When In₂Al₃P₅ in Imm2, No. 44 (+2% biaxial strain parallel to (100), zero out-of-plane strain) is calculated with HSE06@PBE, the calculated E_g is 1.9 eV. We ran rSCAN on Zr₇NbN₈ in C2/m, No. 12 (cell parameters taken from Ti₇NbN₈) and found that its calculated E_g is 0.0 eV. We ran optB88-vdW on SnPtS₄ in C2/m, No. 12 (-1.5% isotropic strain within the (001) plane) and found that its calculated E_g is 0.6 eV. When MgCd₂Zn₂Te₅ in Imm2, No. 44 (+2% biaxial strain parallel to (001), zero out-of-plane strain) is calculated with LDA, the calculated E_g is 0.9 eV. We ran PBEsol on Zr₃TiO₈ in Amm2, No. 38 and found that its calculated E_g is 2.7 eV. When a sheet of GeSb2Se2Te2 is calculated with HSE06@PBE, the calculated E_g is 0.9 eV. When a two-dimensional crystal of ZrSn₃S₈ is calculated with PBE0@PBE, the calculated E_g is 2.3 eV. When a two-dimensional crystal of MoTe₄Br is calculated with HSE06@PBE, the calculated E_g is 1.5 eV. We ran HSE06 on CrTi3MoN5 in I4mm (remark: not the ground state) and found that its calculated E_g is 0.0 eV. We ran WC on Sr2TiNbO6 in P4/mmm (-1.6% biaxial strain in the (110) plane) and found that its calculated E_g is 0.0 eV. When GaInO₃ in Cm, No. 8 is calculated with RPBE, the calculated E_g is 1.6 eV. Experimentally, GaInO3 (β-Ga2O3 type, C2/m) has a band gap of 3.3 eV (approximate). We ran PBEsol on matlockite (PbFCl) in P4/nmm (-3% biaxial strain in the (100) plane, other dimensions held) and found that its calculated E_g is 3.3 eV. When unstrained PbFCl (P4/nmm) is measured, the band gap is 5.2 eV (single crystal, reflection spectroscopy).